Calculated properties

We ran DFT-r2SCAN on Ta2Co (I4/mcm) and found that its lowest zone-center optical phonon frequency (negative if imaginary) is 90.03 1/cm.

When rock-salt TiC (Fm-3m) (uniaxial strain ∥ [110]: +1%) is calculated with DFT-HSE06, the volume is 10 A^3/atom. Experimentally, unstrained TiC (Fm-3m) has a volume of 10.13 Å³/atom (diffraction).

When YLuV2O8 (I-4m2) is calculated with DFT-r2SCAN, the lowest zone-center optical phonon frequency (negative if imaginary) is 93.95 1/cm.

When SrPbSO6 (P312) is calculated with DFT-PBEsol, the lowest zone-center optical phonon frequency (negative if imaginary) is 65.97 1/cm, the relative permittivity εr (electronic contribution, averaged over directions) is 4.299, the polarization-averaged long-wavelength refractive index is 2.073 and the birefringence (ne − no) is -0.419.